Simulation summary

Ca2Co2NSi [Immm] was studied in PBEsol, where its density of states N(E) averaged over approximately EF ± 0.2 eV equals 0.527 states/eV per atom. full-Heusler Co2GaV was studied in LDA, where its heat of formation equals -0.35 eV per atom. Experiment gives it a formation enthalpy of -113.6 kJ/mol, or -0.2943 eV/atom (powder, 298 K, high-temperature direct synthesis calorimetry).